DFT results

## RbLuO2 (space group R-3m), temperature: 300
Boltzmann equation in PBEsol results
mean lattice thermal conductivity at 300 K by the Boltzmann equation in PBEsol: 7.98 W/(m K)
lattice thermal conductivity in its worst direction at 300 K by the Boltzmann equation in PBEsol: 4.47 W/(m K)
ratio of the best direction's lattice thermal conductivity to the worst's at 300 K by the Boltzmann equation in PBEsol: 2.18
mean width of the phonons, as a share of their frequency, at 300 K by the Boltzmann equation in PBEsol: 2.06 %
share of the lattice thermal conductivity that is tunnelling between modes at 300 K by the Boltzmann equation in PBEsol: 1.87 %

## α-MnO$_{2}$, temperature: 300
Boltzmann equation in PBEsol results
remark: without scattering by spins
mean lattice thermal conductivity at 300 K by the Boltzmann equation in PBEsol: 47.67 W/(m K)
lattice thermal conductivity in its worst direction at 300 K by the Boltzmann equation in PBEsol: 30.99 W/(m K)
ratio of the best direction's lattice thermal conductivity to the worst's at 300 K by the Boltzmann equation in PBEsol: 2.62
measured: thermal conductivity = 0.65 W/(m K) (α, 300 K, n-type, hydrothermally synthesized sample)

## ScInO$_{3}$ (space group P6$_{3}$cm, #185), temperature: 300
Boltzmann equation in PBEsol results
mean lattice thermal conductivity at 300 K by the Boltzmann equation in PBEsol: 2.28 W/(m K)
lattice thermal conductivity in its worst direction at 300 K by the Boltzmann equation in PBEsol: 1.86 W/(m K)
ratio of the best direction's lattice thermal conductivity to the worst's at 300 K by the Boltzmann equation in PBEsol: 1.67
mean width of the phonons, as a share of their frequency, at 300 K by the Boltzmann equation in PBEsol: 5.85 %
share of the lattice thermal conductivity that is tunnelling between modes at 300 K by the Boltzmann equation in PBEsol: 29.61 %

## alpha-BiFeO$_{3}$, temperature: 300
Boltzmann equation in PBEsol results
remark: without scattering by spins
mean lattice thermal conductivity at 300 K by the Boltzmann equation in PBEsol: 3.91 W/(m K)
lattice thermal conductivity in its worst direction at 300 K by the Boltzmann equation in PBEsol: 3.85 W/(m K)
ratio of the best direction's lattice thermal conductivity to the worst's at 300 K by the Boltzmann equation in PBEsol: 1.03
measured: thermal conductivity = 2.17 W/(m K) (295 K, optothermal Raman thermometry)

## HgCd4Te5 (space group R3m), temperature: 300
Boltzmann equation in PBEsol results
mean lattice thermal conductivity at 300 K by the Boltzmann equation in PBEsol: 2.45 W/(m K)
lattice thermal conductivity in its worst direction at 300 K by the Boltzmann equation in PBEsol: 1.94 W/(m K)
ratio of the best direction's lattice thermal conductivity to the worst's at 300 K by the Boltzmann equation in PBEsol: 1.40
mean width of the phonons, as a share of their frequency, at 300 K by the Boltzmann equation in PBEsol: 3.15 %
share of the lattice thermal conductivity that is tunnelling between modes at 300 K by the Boltzmann equation in PBEsol: 3.82 %

## LiZn2GaS4 (space group I-42m), temperature: 300
Boltzmann equation in PBEsol results
mean lattice thermal conductivity at 300 K by the Boltzmann equation in PBEsol: 15.38 W/(m K)
lattice thermal conductivity in its worst direction at 300 K by the Boltzmann equation in PBEsol: 14.92 W/(m K)
ratio of the best direction's lattice thermal conductivity to the worst's at 300 K by the Boltzmann equation in PBEsol: 1.09
mean width of the phonons, as a share of their frequency, at 300 K by the Boltzmann equation in PBEsol: 1.20 %
share of the lattice thermal conductivity that is tunnelling between modes at 300 K by the Boltzmann equation in PBEsol: 0.69 %

## zinc-blende MgSe, temperature: 300
Boltzmann equation in PBEsol results
mean lattice thermal conductivity at 300 K by the Boltzmann equation in PBEsol: 18.25 W/(m K)
lattice thermal conductivity in its worst direction at 300 K by the Boltzmann equation in PBEsol: 18.25 W/(m K)
ratio of the best direction's lattice thermal conductivity to the worst's at 300 K by the Boltzmann equation in PBEsol: 1.00
mean width of the phonons, as a share of their frequency, at 300 K by the Boltzmann equation in PBEsol: 0.80 %
share of the lattice thermal conductivity that is tunnelling between modes at 300 K by the Boltzmann equation in PBEsol: 1.00 %

## CaMg$_{2}$Bi$_{2}$ (space group P-3m1, #164), temperature: 300
Boltzmann equation in PBEsol results
mean lattice thermal conductivity at 300 K by the Boltzmann equation in PBEsol: 3.93 W/(m K)
lattice thermal conductivity in its worst direction at 300 K by the Boltzmann equation in PBEsol: 3.81 W/(m K)
ratio of the best direction's lattice thermal conductivity to the worst's at 300 K by the Boltzmann equation in PBEsol: 1.09
mean width of the phonons, as a share of their frequency, at 300 K by the Boltzmann equation in PBEsol: 1.72 %
share of the lattice thermal conductivity that is tunnelling between modes at 300 K by the Boltzmann equation in PBEsol: 1.52 %
measured: thermal conductivity = 2.91 W/(m K) (polycrystal, 295 K, less the electrons' part, measured total less Wiedemann-Franz electronic part)

## BaZnCl4 (space group Pbcn), temperature: 300
Boltzmann equation in PBEsol results
mean lattice thermal conductivity at 300 K by the Boltzmann equation in PBEsol: 0.69 W/(m K)
lattice thermal conductivity in its worst direction at 300 K by the Boltzmann equation in PBEsol: 0.56 W/(m K)
ratio of the best direction's lattice thermal conductivity to the worst's at 300 K by the Boltzmann equation in PBEsol: 1.53
mean width of the phonons, as a share of their frequency, at 300 K by the Boltzmann equation in PBEsol: 5.70 %
share of the lattice thermal conductivity that is tunnelling between modes at 300 K by the Boltzmann equation in PBEsol: 28.00 %

## chalcopyrite MgSiAs$_{2}$, temperature: 300
Boltzmann equation in PBEsol results
mean lattice thermal conductivity at 300 K by the Boltzmann equation in PBEsol: 11.45 W/(m K)
lattice thermal conductivity in its worst direction at 300 K by the Boltzmann equation in PBEsol: 10.83 W/(m K)
ratio of the best direction's lattice thermal conductivity to the worst's at 300 K by the Boltzmann equation in PBEsol: 1.09
mean width of the phonons, as a share of their frequency, at 300 K by the Boltzmann equation in PBEsol: 0.71 %
share of the lattice thermal conductivity that is tunnelling between modes at 300 K by the Boltzmann equation in PBEsol: 1.12 %

## CaAl$_{2}$Sb$_{2}$O$_{7}$ (space group R-3, #148), temperature: 300
Boltzmann equation in PBEsol results
mean lattice thermal conductivity at 300 K by the Boltzmann equation in PBEsol: 3.72 W/(m K)
lattice thermal conductivity in its worst direction at 300 K by the Boltzmann equation in PBEsol: 2.57 W/(m K)
ratio of the best direction's lattice thermal conductivity to the worst's at 300 K by the Boltzmann equation in PBEsol: 1.67
mean width of the phonons, as a share of their frequency, at 300 K by the Boltzmann equation in PBEsol: 2.20 %
share of the lattice thermal conductivity that is tunnelling between modes at 300 K by the Boltzmann equation in PBEsol: 5.68 %

## ilmenite-type ZnSnO$_{3}$ (space group R-3, #148), temperature: 300
Boltzmann equation in PBEsol results
mean lattice thermal conductivity at 300 K by the Boltzmann equation in PBEsol: 6.24 W/(m K)
lattice thermal conductivity in its worst direction at 300 K by the Boltzmann equation in PBEsol: 5.35 W/(m K)
ratio of the best direction's lattice thermal conductivity to the worst's at 300 K by the Boltzmann equation in PBEsol: 1.25
mean width of the phonons, as a share of their frequency, at 300 K by the Boltzmann equation in PBEsol: 2.50 %
share of the lattice thermal conductivity that is tunnelling between modes at 300 K by the Boltzmann equation in PBEsol: 5.00 %

## ZnAl$_{2}$Te$_{4}$ (space group I-4, #82), temperature: 300, grain: 20
Boltzmann equation in PBEsol results
mean lattice thermal conductivity at 300 K by the Boltzmann equation in PBEsol: 4.57 W/(m K)
lattice thermal conductivity in its worst direction at 300 K by the Boltzmann equation in PBEsol: 4.50 W/(m K)
ratio of the best direction's lattice thermal conductivity to the worst's at 300 K by the Boltzmann equation in PBEsol: 1.05
mean width of the phonons, as a share of their frequency, at 300 K by the Boltzmann equation in PBEsol: 0.90 %
share of the lattice thermal conductivity that is tunnelling between modes at 300 K by the Boltzmann equation in PBEsol: 1.00 %
mean lattice thermal conductivity in grains of 20 nm at 300 K by the Boltzmann equation in PBEsol: 1.43 W/(m K)

## zircon-type LuVO$_{4}$, temperature: 300
Boltzmann equation in PBEsol results
mean lattice thermal conductivity at 300 K by the Boltzmann equation in PBEsol: 6.20 W/(m K)
lattice thermal conductivity in its worst direction at 300 K by the Boltzmann equation in PBEsol: 5.77 W/(m K)
ratio of the best direction's lattice thermal conductivity to the worst's at 300 K by the Boltzmann equation in PBEsol: 1.22
mean width of the phonons, as a share of their frequency, at 300 K by the Boltzmann equation in PBEsol: 2.61 %
share of the lattice thermal conductivity that is tunnelling between modes at 300 K by the Boltzmann equation in PBEsol: 5.95 %
measured: thermal conductivity = 7.96 W/(m K) (zircon type, along a)

## Zn$_{2}$Ge$_{3}$O$_{8}$ (space group P4$_{3}$32, #212), temperature: 300
Boltzmann equation in PBEsol results
mean lattice thermal conductivity at 300 K by the Boltzmann equation in PBEsol: 10.20 W/(m K)
lattice thermal conductivity in its worst direction at 300 K by the Boltzmann equation in PBEsol: 10.20 W/(m K)
ratio of the best direction's lattice thermal conductivity to the worst's at 300 K by the Boltzmann equation in PBEsol: 1.00
mean width of the phonons, as a share of their frequency, at 300 K by the Boltzmann equation in PBEsol: 1.47 %
share of the lattice thermal conductivity that is tunnelling between modes at 300 K by the Boltzmann equation in PBEsol: 4.79 %

## wurtzite ZnS (space group P63mc), temperature: 300
Boltzmann equation in PBEsol results
mean lattice thermal conductivity at 300 K by the Boltzmann equation in PBEsol: 38.36 W/(m K)
lattice thermal conductivity in its worst direction at 300 K by the Boltzmann equation in PBEsol: 37.43 W/(m K)
ratio of the best direction's lattice thermal conductivity to the worst's at 300 K by the Boltzmann equation in PBEsol: 1.07
mean width of the phonons, as a share of their frequency, at 300 K by the Boltzmann equation in PBEsol: 1.64 %
share of the lattice thermal conductivity that is tunnelling between modes at 300 K by the Boltzmann equation in PBEsol: 0.18 %
measured: ZnS (cubic, F-43m): thermal conductivity = 27 W/(m K) (single crystal, undoped)

## ZnBe3Se4 (space group P-43m), temperature: 300
Boltzmann equation in PBEsol results
mean lattice thermal conductivity at 300 K by the Boltzmann equation in PBEsol: 29.21 W/(m K)
lattice thermal conductivity in its worst direction at 300 K by the Boltzmann equation in PBEsol: 29.21 W/(m K)
ratio of the best direction's lattice thermal conductivity to the worst's at 300 K by the Boltzmann equation in PBEsol: 1.00
mean width of the phonons, as a share of their frequency, at 300 K by the Boltzmann equation in PBEsol: 0.42 %
share of the lattice thermal conductivity that is tunnelling between modes at 300 K by the Boltzmann equation in PBEsol: 0.73 %

## post-perovskite CaPtO$_{3}$, temperature: 300
Boltzmann equation in PBEsol results
mean lattice thermal conductivity at 300 K by the Boltzmann equation in PBEsol: 24.41 W/(m K)
lattice thermal conductivity in its worst direction at 300 K by the Boltzmann equation in PBEsol: 10.83 W/(m K)
ratio of the best direction's lattice thermal conductivity to the worst's at 300 K by the Boltzmann equation in PBEsol: 3.91
mean width of the phonons, as a share of their frequency, at 300 K by the Boltzmann equation in PBEsol: 0.80 %
share of the lattice thermal conductivity that is tunnelling between modes at 300 K by the Boltzmann equation in PBEsol: 0.91 %

## CdBeSe2 (space group I-42d), temperature: 300
Boltzmann equation in PBEsol results
mean lattice thermal conductivity at 300 K by the Boltzmann equation in PBEsol: 7.57 W/(m K)
lattice thermal conductivity in its worst direction at 300 K by the Boltzmann equation in PBEsol: 6.56 W/(m K)
ratio of the best direction's lattice thermal conductivity to the worst's at 300 K by the Boltzmann equation in PBEsol: 1.23
mean width of the phonons, as a share of their frequency, at 300 K by the Boltzmann equation in PBEsol: 0.83 %
share of the lattice thermal conductivity that is tunnelling between modes at 300 K by the Boltzmann equation in PBEsol: 1.46 %

## Hg$_{2}$BeTe$_{3}$ (space group Cmc2$_{1}$, #36), temperature: 300
Boltzmann equation in PBEsol results
mean lattice thermal conductivity at 300 K by the Boltzmann equation in PBEsol: 1.20 W/(m K)
lattice thermal conductivity in its worst direction at 300 K by the Boltzmann equation in PBEsol: 1.06 W/(m K)
ratio of the best direction's lattice thermal conductivity to the worst's at 300 K by the Boltzmann equation in PBEsol: 1.28
mean width of the phonons, as a share of their frequency, at 300 K by the Boltzmann equation in PBEsol: 3.36 %
share of the lattice thermal conductivity that is tunnelling between modes at 300 K by the Boltzmann equation in PBEsol: 5.99 %

## Ba$_{3}$Nb$_{4}$O$_{12}$ (space group Im-3m, #229), temperature: 300
Boltzmann equation in PBEsol results
remark: without scattering by electrons; metallic, and in good metals electrons carry most of the heat; the lattice part leaves out scattering by electrons, so may be too high
mean lattice thermal conductivity at 300 K by the Boltzmann equation in PBEsol: 9.30 W/(m K)
lattice thermal conductivity in its worst direction at 300 K by the Boltzmann equation in PBEsol: 9.30 W/(m K)
ratio of the best direction's lattice thermal conductivity to the worst's at 300 K by the Boltzmann equation in PBEsol: 1.00

## ordered Cd$_{0.8}$Zn$_{0.2}$Te (space group R3m, #160), temperature: 300
Boltzmann equation in PBEsol results
mean lattice thermal conductivity at 300 K by the Boltzmann equation in PBEsol: 3.86 W/(m K)
lattice thermal conductivity in its worst direction at 300 K by the Boltzmann equation in PBEsol: 3.69 W/(m K)
ratio of the best direction's lattice thermal conductivity to the worst's at 300 K by the Boltzmann equation in PBEsol: 1.07
mean width of the phonons, as a share of their frequency, at 300 K by the Boltzmann equation in PBEsol: 2.21 %
share of the lattice thermal conductivity that is tunnelling between modes at 300 K by the Boltzmann equation in PBEsol: 2.83 %

## Hg$_{2}$CdTe$_{3}$ (space group Cc, #9), temperature: 300
Boltzmann equation in PBEsol results
remark: without scattering by electrons
mean lattice thermal conductivity at 300 K by the Boltzmann equation in PBEsol: 1.18 W/(m K)
lattice thermal conductivity in its worst direction at 300 K by the Boltzmann equation in PBEsol: 1.14 W/(m K)
ratio of the best direction's lattice thermal conductivity to the worst's at 300 K by the Boltzmann equation in PBEsol: 1.09

## MgTe (space group F-43m, #216), temperature: 300
Boltzmann equation in PBEsol results
mean lattice thermal conductivity at 300 K by the Boltzmann equation in PBEsol: 10.73 W/(m K)
lattice thermal conductivity in its worst direction at 300 K by the Boltzmann equation in PBEsol: 10.73 W/(m K)
ratio of the best direction's lattice thermal conductivity to the worst's at 300 K by the Boltzmann equation in PBEsol: 1.00
mean width of the phonons, as a share of their frequency, at 300 K by the Boltzmann equation in PBEsol: 1.20 %
share of the lattice thermal conductivity that is tunnelling between modes at 300 K by the Boltzmann equation in PBEsol: 1.00 %

## huntite-type YGa$_{3}$(BO$_{3}$)$_{4}$ (space group R32, #155), temperature: 300, grain: 20
Boltzmann equation in PBEsol results
mean lattice thermal conductivity at 300 K by the Boltzmann equation in PBEsol: 3.60 W/(m K)
lattice thermal conductivity in its worst direction at 300 K by the Boltzmann equation in PBEsol: 3.19 W/(m K)
ratio of the best direction's lattice thermal conductivity to the worst's at 300 K by the Boltzmann equation in PBEsol: 1.38
mean width of the phonons, as a share of their frequency, at 300 K by the Boltzmann equation in PBEsol: 2.55 %
share of the lattice thermal conductivity that is tunnelling between modes at 300 K by the Boltzmann equation in PBEsol: 16.81 %
mean lattice thermal conductivity in grains of 20 nm at 300 K by the Boltzmann equation in PBEsol: 2.56 W/(m K)

## Cd4Se3S (space group Pmn21), temperature: 300
Boltzmann equation in PBEsol results
mean lattice thermal conductivity at 300 K by the Boltzmann equation in PBEsol: 6.21 W/(m K)
lattice thermal conductivity in its worst direction at 300 K by the Boltzmann equation in PBEsol: 5.67 W/(m K)
ratio of the best direction's lattice thermal conductivity to the worst's at 300 K by the Boltzmann equation in PBEsol: 1.20
mean width of the phonons, as a share of their frequency, at 300 K by the Boltzmann equation in PBEsol: 2.70 %
share of the lattice thermal conductivity that is tunnelling between modes at 300 K by the Boltzmann equation in PBEsol: 2.00 %

## CuV$_{2}$O$_{6}$ (space group P-1, #2), temperature: 300
Boltzmann equation in PBEsol results
remark: without scattering by spins
mean lattice thermal conductivity at 300 K by the Boltzmann equation in PBEsol: 3.28 W/(m K)
lattice thermal conductivity in its worst direction at 300 K by the Boltzmann equation in PBEsol: 1.82 W/(m K)
ratio of the best direction's lattice thermal conductivity to the worst's at 300 K by the Boltzmann equation in PBEsol: 2.54

## Ba$_{2}$CrTaO$_{6}$ (space group P6$_{3}$/mmc, #194), temperature: 300
Boltzmann equation in PBEsol results
remark: without scattering by spins
mean lattice thermal conductivity at 300 K by the Boltzmann equation in PBEsol: 5.22 W/(m K)
lattice thermal conductivity in its worst direction at 300 K by the Boltzmann equation in PBEsol: 4.86 W/(m K)
ratio of the best direction's lattice thermal conductivity to the worst's at 300 K by the Boltzmann equation in PBEsol: 1.11

## SrGa$_{4}$O$_{7}$ (space group C2/c, #15), temperature: 300
Boltzmann equation in PBEsol results
mean lattice thermal conductivity at 300 K by the Boltzmann equation in PBEsol: 3.82 W/(m K)
lattice thermal conductivity in its worst direction at 300 K by the Boltzmann equation in PBEsol: 3.05 W/(m K)
ratio of the best direction's lattice thermal conductivity to the worst's at 300 K by the Boltzmann equation in PBEsol: 1.63
mean width of the phonons, as a share of their frequency, at 300 K by the Boltzmann equation in PBEsol: 2.04 %
share of the lattice thermal conductivity that is tunnelling between modes at 300 K by the Boltzmann equation in PBEsol: 11.89 %

## LiGaSe$_{2}$ (space group Pna2$_{1}$, #33), temperature: 300
Boltzmann equation in PBEsol results
mean lattice thermal conductivity at 300 K by the Boltzmann equation in PBEsol: 5.19 W/(m K)
lattice thermal conductivity in its worst direction at 300 K by the Boltzmann equation in PBEsol: 4.94 W/(m K)
ratio of the best direction's lattice thermal conductivity to the worst's at 300 K by the Boltzmann equation in PBEsol: 1.15
mean width of the phonons, as a share of their frequency, at 300 K by the Boltzmann equation in PBEsol: 1.27 %
share of the lattice thermal conductivity that is tunnelling between modes at 300 K by the Boltzmann equation in PBEsol: 1.94 %

## ordered Hg$_{0.75}$Cd$_{0.25}$Te (space group P-43m, #215), temperature: 300
Boltzmann equation in PBEsol results
remark: without scattering by electrons
mean lattice thermal conductivity at 300 K by the Boltzmann equation in PBEsol: 1.28 W/(m K)
lattice thermal conductivity in its worst direction at 300 K by the Boltzmann equation in PBEsol: 1.28 W/(m K)
ratio of the best direction's lattice thermal conductivity to the worst's at 300 K by the Boltzmann equation in PBEsol: 1.00

## Ca$_{2}$NCl (space group R-3m, #166), temperature: 300, grain: 20
Boltzmann equation in PBEsol results
mean lattice thermal conductivity at 300 K by the Boltzmann equation in PBEsol: 6.52 W/(m K)
lattice thermal conductivity in its worst direction at 300 K by the Boltzmann equation in PBEsol: 3.59 W/(m K)
ratio of the best direction's lattice thermal conductivity to the worst's at 300 K by the Boltzmann equation in PBEsol: 2.23
mean width of the phonons, as a share of their frequency, at 300 K by the Boltzmann equation in PBEsol: 2.12 %
share of the lattice thermal conductivity that is tunnelling between modes at 300 K by the Boltzmann equation in PBEsol: 2.42 %
mean lattice thermal conductivity in grains of 20 nm at 300 K by the Boltzmann equation in PBEsol: 3.86 W/(m K)